DFT results

[GGA-PBEsol] TiMn₂Ga (Fm3̄m), under biaxial strain of -1.2% in the (001) plane: volume per atom = 12 Å^3/atom
[PET-MAD-S 1.6 (machine-learned potential)] NbAs (I41md), +2.4% biaxial strain in the (100) plane: volume per atom = 18 Å^3/atom [experiment: unstrained NbAs (I41md): volume = 17.39 Å³/atom (diffraction)]
[LDA] FePSe (Pmn21): volume per atom = 14 Å^3/atom
[GGA-PBEsol] MgZn₂O₃ (I4̄m2), under biaxial strain of +2% in the (001) plane: volume per atom = 12 Å^3/atom
[SG4] YPd₇ (Fm3̄m): volume per atom = 16 Å^3/atom
[HSE06+D3] C2BiO3 (C2/m): volume per atom = 14 Å^3/atom
[r²SCAN] Ca2AuCu3 (Cm): volume per atom = 19 Å^3/atom
[LDA] Ba2SrO3 (P-3m1): volume per atom = 19 Å^3/atom
[HSE] Ca₂Al₃SnGe₄ (Cm): volume per atom = 23 Å^3/atom
[vdW-DF-cx] Rb₂ZnF₆ (Fm3̄m): volume per atom = 17 Å^3/atom
[HSEsol] CaMgNb2B8 (Immm): volume per atom = 10 Å^3/atom
[r²SCAN] BaAgSeF (P4/nmm), +1% uniaxial strain along [100]: volume per atom = 23 Å^3/atom